SC16 GaAs (space group Pa-3, cubic), +2% strain applied along the [001] axis by r²SCAN50 → volume 20.7 Å³ per atom [observed: unstrained GaAs (F-43m): volume = 22.59 Å³/atom (diffraction)]
In₂Ga₂PSbAs₂ (space group Pm, monoclinic) by DFT-PBEsol → lowest optical phonon at the zone centre (negative if imaginary) 49.14 cm⁻¹
Mg₄SeTe₃ (space group Cmmm, orthorhombic) by DFT-PBEsol → shear modulus (Hill average) 34.98 GPa, Young's modulus (Hill average) 86.10 GPa, Poisson's ratio (Hill average) 0.231, longitudinal speed of sound in a polycrystal 4.583 km/s, transverse speed of sound in a polycrystal 2.711 km/s
In₂Al₃Sb₄As (space group R3m, rhombohedral) by DFT-HSE06 → mean electron mass 0.07 electron masses
CoCrN₂ (space group P6₃mc, hexagonal) by DFT-PBEsol → bulk modulus 329 GPa
TlPS₂Se₂ (space group C2, monoclinic) by DFT-PBEsol → lowest optical phonon at the zone centre (negative if imaginary) 45.48 cm⁻¹
SrPbSn2O6 (space group R3), +1.6% uniaxial strain along [0001] by HSE06+BSE → binding energy of the lowest direct exciton 0.477 eV, energy of the lowest bright exciton 3.462 eV, refractive index at 589 nm with excitons 2.219
ZnHfN2 (space group I41/amd) by DFT-PBEsol → hole mass (harmonic mean over directions) 0.559 m_e, shear modulus (Hill average) 99.60 GPa, Young's modulus (Hill average) 255.3 GPa, elastic constant C11 414.7 GPa, elastic constant C12 205.2 GPa
CaBi2SnO6 (space group R3) by r²SCAN+D3(BJ)-ATM → mean electron mass 0.93 electron masses
cubic antiperovskite Ca3GeO (space group Pm-3m), +1.5% uniaxial strain along [001], other dimensions held by DFT-PBEsol (remark: without LO-TO splitting) → top optical phonon 343 cm⁻¹
MgZnCuInS₄ (space group I-4, tetragonal), sheared by +2.25% between the [001] and [110] axes by MACE-MPA-0 (machine-learned potential) → energy relative to the unstrained cell 1.233 meV/atom, shear stress 0.804 GPa
Y₄InZn (space group P4/mmm, tetragonal), lattice fixed to that of Y₄AuZn by DFT-HSE06 → density of states within about 0.2 eV of the Fermi level 0.806 states/eV per atom